When Ba2ZnH6 (P-3m1) is calculated with HSE06, the computed smallest direct gap is 2.678 eV.
When rhombohedral Br1 Ca1 P1 Sr1 (R3m, No. 160) is calculated with r2SCAN, the mean electron mass is 0.47 electron masses.
When SrPd2Al3 (P6/mmm) is calculated with SevenNet-l3i5 (machine-learned potential), the energy of formation is -0.73 eV per atom.
We ran LDA on trigonal LiAgCu intermetallic (P3m1, No. 156) and found that its energy of formation is 0.01 eV per atom.
When trigonal C6 Si3 Ta1 Ti2 (P3m1, No. 156) is calculated with rMS-RPBEl, the volume is 12.0 Å³ per atom.
When Zr4PdAu (I422) is calculated with PBEsol, the energy of formation is -0.46 eV per atom.
When tetragonal Pd5Cd intermetallic (P4/mmm, No. 123) is calculated with HSE06 (remark: without LO-TO splitting), the top optical phonon is 206 cm⁻¹.
When triclinic Al1 B2 Ga1 In2 P6 (P1, No. 1) is calculated with PBEsol, the volume is 18.3 Å³ per atom.
When Mg2Zn3SeTe4 (R3m) is calculated with PBEsol, the elastic Debye temperature is 215.2 K.
When orthorhombic lanthanum yttrium molybdenum nitride (LaYMo2N6) (Amm2, No. 38) is calculated with PBEsol, the lowest optical phonon at the zone centre (negative if imaginary) is 83.96 cm⁻¹.
We ran r2SCAN on Pt5Au (P-62m) and found that its volume is 15.7 Å³ per atom.
When tetragonal rubidium gold hydride (RbAuH3) (I4/mmm, No. 139) is calculated with PBEsol, the energy of formation is -0.22 eV per atom.
We ran HSE06 on ScInN2 (Pmmn) (-1% uniaxial strain along [001]) and found that its computed band gap is 3.00 eV.
In experiments on PbSnO3 (Fd-3m), the volume is 15.39 Å³/atom (diffraction). We ran PBEsol on rhombohedral lead metastannate (R-3, No. 148) and found that its volume is 16.7 Å³ per atom.
We ran HSE06 on monoclinic calcium ruthenium platinum oxide (Ca2RuPtO6) (C2/m, No. 12) and found that its net moment is 0.20 μB per atom.
When rhombohedral Bi2 Se4 Sr3 Te2 (R-3m, No. 166) is calculated with HSE06+D3(BJ), the energy of formation is -1.43 eV per atom.
We ran PET-OMAD-S (machine-learned potential) on Pd2Cu2InSn (I4mm) (+1.6% biaxial strain in the (110) plane) and found that its volume is 16.6 Å³ per atom.
When trigonal gallium aluminum nitride (GaAl2N3) (P3m1, No. 156) is calculated with PBEsol (remark: without LO-TO splitting), the top optical phonon is 774 cm⁻¹.
We ran LDA on cubic TiTaNbRh intermetallic (F-43m, No. 216) and found that its energy of formation is -0.37 eV per atom.
When monoclinic indium gallium phosphide (InGa3P4) (Pm, No. 6) (P = 6 GPa) is calculated with PET-OMat-S (machine-learned potential), the volume is 20.7 Å³ per atom.
When tetragonal cesium magnesium lead selenide (Cs2MgPbSe4) (I-42m, No. 121) is calculated with r2SCAN, the computed band gap is 1.44 eV.
When orthorhombic sodium bismuth hafnium oxide (NaBiHf2O6) (Imm2, No. 44) (+2% [001] uniaxial strain) is calculated with PBEsol, the volume is 13.2 Å³ per atom.
When hexagonal tantalum hafnium boride (Ta2HfB6) (P6/mmm, No. 191) (with the lattice vectors of Ta2NbB6) is calculated with r2SCAN, the resistivity from phonons at 300 K (in the basal plane) is 7.519 μΩ cm, the resistivity from phonons at 300 K (along c) is 7.264 μΩ cm, the electron-phonon coupling constant λ is 0.500 and the electrons' mean free path at 300 K is 11.50 nm.
When monoclinic As2 Be1 In2 P2 Sn1 (C2, No. 5) is calculated with HSE06, the shortest distance from As to its first shell of neighbours is 2.308 Å and the longest distance from As to its first shell of neighbours is 2.308 Å.
When W2MoSiC4 (P3m1) is calculated with PBEsol+DMFT, the largest lasting moment of a d shell in the paramagnet is 0.204 μB, the largest instantaneous moment of a d shell is 1.761 μB and the mass enhancement of the quasiparticles is 1.068.
We ran r2SCAN on monoclinic Ba2AuIn3 intermetallic (Cm, No. 8) (biaxially strained by +1.5% in the (001) plane) (remark: without LO-TO splitting) and found that its top optical phonon is 133 cm⁻¹.
We ran LDA on rhombohedral calcium copper phosphide (CaCu4P2) (R-3m, No. 166) (biaxially strained by +0.5% in the (0001) plane) and found that its density of states within about 0.2 eV of the Fermi level is 0.197 states/eV per atom.
We ran DD-r²SCANH+SOC on cubic calcium lanthanum oxide (CaLa2O4) (Fd-3m, No. 227) and found that its computed band gap is 6.51 eV.
When trigonal magnesium yttrium nickel phosphide (MgYNi2P2) (P-3m1, No. 164) is calculated with PBEsol, the lowest optical phonon at the zone centre (negative if imaginary) is 71.28 cm⁻¹, the resistivity from phonons at 300 K (in the basal plane) is 13.60 μΩ cm, the resistivity from phonons at 300 K (along c) is 84.67 μΩ cm, the electron-phonon coupling constant λ is 0.291 and the electrons' mean free path at 300 K is 9.087 nm.
We ran PBEsol on Mn6GaSn2Si3 (Cmmm) (at 8 GPa) and found that its computed band gap is 0.00 eV.
We ran PBEsol on orthorhombic As1 Ba1 Ge2 P1 Ru4 Sr1 (Amm2, No. 38) and found that its longitudinal speed of sound in a polycrystal is 4.576 km/s, its transverse speed of sound in a polycrystal is 2.749 km/s and its elastic Debye temperature is 338.6 K.
When rhombohedral gallium aluminum nitride (GaAlN2) (R3m, No. 160) (biaxially strained by +1% in the (10-10) plane) is calculated with r2SCAN, the lattice constant a is 3.129 Å, the lattice constant c is 31.04 Å, the density is 4.684 g/cm³, the mean distance to the nearest neighbour is 1.916 Å, the shortest distance from N to its first shell of neighbours is 1.897 Å and the longest distance from N to its first shell of neighbours is 1.973 Å.